Simulation summary

* K2O2Sr in C2/m, monoclinic: rVV10 volume 22.9 Å³/atom
* Cd2Hg2MgO5 in P1, triclinic: MACE-MPA-0 (machine-learned potential) volume 16.5 Å³/atom
* AgHSe in Aem2, orthorhombic, +3% biaxial strain in the (100) plane: SCAN+rVV10 volume 20.6 Å³/atom
* Mg3S4Zn in P-43m, cubic: PBEsol volume 21.7 Å³/atom
* B2NP in P-4m2, tetragonal, +2% biaxial strain in the (001) plane: PET-OMat-S (machine-learned potential) volume 9.1 Å³/atom
* CuAgGeSeTe2 in P21: PBEsol volume 26.3 Å³/atom
* CsGa2O4Rb in I-4, tetragonal: PBEsol volume 16.8 Å³/atom
* La3PS2 in Immm, orthorhombic: r2SCAN volume 26.3 Å³/atom
* Cu2HgS2SeSnTe in Cm, monoclinic: MACE-MPA-0 (machine-learned potential) volume 25.0 Å³/atom
* Li2HgSiSe4 in I-42m: PBEsol volume 23.5 Å³/atom
* ScTe in P63/mmc, hexagonal, +0.8% biaxial strain in the (0001) plane: r2SCAN volume 25.6 Å³/atom; vs experiment: unstrained ScTe (P63/mmc): volume = 24.71 Å³/atom (293 K, diffraction)
* S4SnTi in P-3m1, trigonal, +2.25% biaxial strain in the (0001) plane: r2SCAN+D3(BJ) volume 21.7 Å³/atom
* Cd3MgS2Te2 in Fmm2, orthorhombic: MACE-MPA-0+D3(BJ) (machine-learned potential) volume 29.2 Å³/atom
* MgS2SeSn2 in Immm, orthorhombic: r2SCAN volume 23.4 Å³/atom
* Au4Ga3Hf4In in P-43m, cubic, at 4 GPa: PET-OMAD-S (machine-learned potential) volume 19.7 Å³/atom
* Hg2SSe in Pmm2, orthorhombic: PET-MAD-S 1.6+D3(BJ) (machine-learned potential) volume 27.5 Å³/atom